Cr23C6 (space group Fm-3m) by B3LYP → spin moment of Cr 3.49 μB
orthorhombic heptachromium tricarbide (Cr₇C₃) (space group No. 62) by LDA → spin moment of Cr 0.00 μB
orthorhombic chromium boride (Cr₃B₄) (space group No. 71) by vdW-DF3-opt2 → spin moment of Cr 0.00 μB
A15 Cr₃Ga by MS2 → spin moment of Cr 1.12 μB
monoclinic chromium difluoride (CrF₂) (space group No. 14) by r2SCAN+U → spin moment of Cr 3.12 μB; vs experiment: ordered moment 3.6 μB (monoclinic distorted rutile, for Cr, neutron powder diffraction)
FeSi-type chromium monosilicide by RPBE → spin moment of Cr 0.62 μB
orthorhombic chromous chloride (CrCl₂) (space group No. 58) by PBE → spin moment of Cr 3.31 μB; vs experiment: ordered moment 3.68 μB (for Cr, 4.2 K)
A15 trichromium silicide by BEEF-vdW → spin moment of Cr 0.00 μB
orthorhombic chromium arsenide by optB86b-vdW → spin moment of Cr 2.03 μB, spin moment of As 0.01 μB; vs experiment: ordered moment 1.7 μB (for Cr, by neutron diffraction)
spinel ZnCr₂Se₄ by LAK → spin moment of Cr 2.96 μB; vs experiment: ordered moment 3 μB (for Cr, 4.2 K)
spinel magnesium chromite by r2SCAN+U → spin moment of Cr 2.44 μB; vs experiment: ordered moment 2.63 μB (for Cr, 4.2 K)
monoclinic chromium tetraphosphide (CrP₄) (space group No. 15) by OFR2 → spin moment of Cr 0.00 μB
hexagonal chromium monohydride by LDA → spin moment of Cr 0.00 μB
spinel cadmium chromite by SCAN → spin moment of Cr 2.41 μB
rhombohedral scandium chromium oxide (Sc₃CrO₆) (space group No. 148) by BLYP → spin moment of Cr 2.41 μB
1T-CrTe2 (space group P-3m1) by HSE06+D3 (remark: D3 may have made this false) → spin moment of Cr 3.19 μB